ZrNi2Si2 (No. 139), biaxial ε∥ = -2%, (100) plane; hybrid DFT (HSE06); atomic volume 13 Å³/atom [measured: unstrained ZrNi2Si2 (I4/mmm): volume 13.61 Å³/atom (diffraction)]
LuYAsSb (No. 160); OFR2; atomic volume 26 Å³/atom
RbCdSbCl6 (No. 149), biaxial ε∥ = +1.2%, (0001) plane; DFT-PBEsol; atomic volume 32 Å³/atom
ReSTe (No. 216), biaxial ε∥ = +3%, (111) plane; PET-OMat-S (machine-learned potential); atomic volume 23 Å³/atom [measured: unstrained ReSTe (F-43m): volume 21.19 Å³/atom (diffraction)]
AgBC4N4 (No. 215); DFT-PBEsol; atomic volume 18 Å³/atom
La2Cu2Cd (Immm); DFT (r2SCAN); atomic volume 24 Å³/atom
La2CdPtO6 (No. 148), -1.2% strain applied along the [1-100] axis; DFT-PBEsol; atomic volume 14 Å³/atom
MgAlInS2Te2 (C2); PET-MAD-S 1.6 (machine-learned potential); atomic volume 29 Å³/atom
C4N5O3 (No. 2), at 4.5 gigapascals; r²SCAN+D3(BJ); atomic volume 10 Å³/atom
TaVP2O10 (P4mm), at 4 GPa; DFT-PBEsol; atomic volume 11 Å³/atom
CoAsS (P2/m); PET-OMat-S (machine-learned potential); atomic volume 15 Å³/atom [measured: CoAsS (Pca21): volume 14.49 Å³/atom (diffraction)]
Ni2Pd4Ge3 (No. 38), biaxial ε∥ = -2%, (001) plane; DFT (r2SCAN); atomic volume 14 Å³/atom
Sc3PtCu2 (No. 123); hybrid DFT (HSE06); atomic volume 18 Å³/atom
RuNi3Ge2Si2 (No. 38), +1% strain applied along the [010] axis; DFT-PBEsol; atomic volume 12 Å³/atom
FeSe (No. 194); DFT (r2SCAN) (remark: doubtful: it relaxed to a cell whose proportions differ from the given one's by over 8%); atomic volume 18 Å³/atom [measured: volume 17.02 Å³/atom (diffraction)]
L21 TiCu2Al; SOGGA; atomic volume 13 Å³/atom [measured: volume 13.66 Å³/atom (diffraction)]
Nb2Re7 (No. 164); TM; atomic volume 15 Å³/atom
FeCo2B (No. 62), biaxial ε∥ = +1.2%, (010) plane; PET-OMat-S (machine-learned potential); atomic volume 10 Å³/atom
TlFeSe2 (No. 12), -3% strain applied along the [010] axis; HSE03 (remark: not the ground state; doubtful); atomic volume 25 Å³/atom [measured: unstrained TlFeSe2 (C2/m): volume 25.75 Å³/atom (diffraction)]
fcc Ar (Fm-3m); DFT (LDA); atomic volume 30 Å³/atom
Co4P4Se3S (No. 146), biaxial ε∥ = +2%, (11-20) plane; DFT (r2SCAN); atomic volume 15 Å³/atom
BeMg2Zn2SeTe4 (No. 8); DFT (r2SCAN); atomic volume 28 Å³/atom
Nb3Si5C8 (P3m1); DFT-PBEsol; atomic volume 12 Å³/atom
In8AlGaP6Bi4 (No. 5); PET-OMAD-S (machine-learned potential); atomic volume 29 Å³/atom
Hg3ZnSTeSe2 (No. 38); PET-OMAD-S (machine-learned potential); atomic volume 28 Å³/atom
CaCuFeGe2 (No. 119), biaxial ε∥ = +1.2%, (001) plane; DFT (r2SCAN) (remark: not the ground state); atomic volume 18 Å³/atom
CsRbMgI4 (Cmcm); PET-MAD-S 1.6 (machine-learned potential); atomic volume 45 Å³/atom
C24H12Cl4N4O2S8 (No. 2), at 3 gigapascals; rVV10; atomic volume 11 Å³/atom [measured: C24H12Cl4N4O2S8 (P-1) at ambient pressure: volume 13.26 Å³/atom (293 K, diffraction)]
1T-NbS2 (P-3m1), at 1 GPa; r²SCAN+D3(BJ); atomic volume 19 Å³/atom
Ag2Se (P-3m1); DFT-PBEsol; atomic volume 20 Å³/atom [measured: Ag2Se (P212121): volume 19.86 Å³/atom (290 K, diffraction)]
BeCu2I4 (I-42m); MACE-MPA-0+D3(BJ) (machine-learned potential); atomic volume 28 Å³/atom
VNi2Ge (No. 11); DFT (r2SCAN); atomic volume 12 Å³/atom